DFT results

With PET-OMAD-S (machine-learned potential), we obtain for Cs₂Sr₂PAs (P4mm) a volume per atom of 38.6 Å^3/atom.
Calculations on LaAg2AlPb (P4/mmm) with GGA-PBEsol yield a volume per atom of 23.1 Å^3/atom.
Experimentally, C14H10 (P21) has a volume of 10.09 Å³/atom (diffraction). Calculations on C14H10 (P21) with rVV10 yield a volume per atom of 9.4 Å^3/atom.
Calculations on intermetallic TaCu (Pm3̄m) with MS2 yield a volume per atom of 14.6 Å^3/atom.
Calculations on HfZrTiRuN₄ (P2/m) (+4.5% isotropic strain within the (001) plane) with GGA-PBEsol yield a volume per atom of 10.9 Å^3/atom.
With r²SCAN, we obtain for GeSi₈C (R3m) (-3% [112̄0] uniaxial strain) a volume per atom of 18.1 Å^3/atom.
With r²SCAN, we obtain for nickel lead hydride (NiPbH₆) (R3̄m) a volume per atom of 9.1 Å^3/atom.
Calculations on intermetallic BaCe₄Y₄ (I4/mmm) with r²SCAN yield a volume per atom of 32.6 Å^3/atom.
With r²SCAN+rVV10, we obtain for MnPS₃ (C2/m) a volume per atom of 20.3 Å^3/atom.
With PET-OMat-S (machine-learned potential), we obtain for intermetallic Cu₃Ni (P4/mmm) a volume per atom of 11.5 Å^3/atom.
Calculations on ordered SnS₁.₂Te₀.₈ (P3m1) (-0.8% isotropic strain within the (0001) plane) with rev-vdW-DF2 yield a volume per atom of 26.0 Å^3/atom.
With SevenNet-l3i5+D3(BJ) (machine-learned potential), we obtain for Cd₄Mg₃S₂Se₅ (R3m) (+2.4% isotropic strain within the (112̄0) plane) a volume per atom of 21.4 Å^3/atom.
In the lab, MnB4 (C2/m) shows a volume of 7.33 Å³/atom (diffraction). Calculations on manganese boride (MnB₄) (Pnnm) with MACE-MPA-0 (machine-learned potential) yield a volume per atom of 7.2 Å^3/atom.
With rVV10, we obtain for TaNTe (P4/nmm) a volume per atom of 19.6 Å^3/atom.
With r²SCAN, we obtain for Co4Ag3Al (Cm) (spins ferromagnetic) a volume per atom of 13.8 Å^3/atom.
Calculations on CuHg₂GaSe₃S (Cm) with GGA-PBEsol yield a volume per atom of 24.1 Å^3/atom.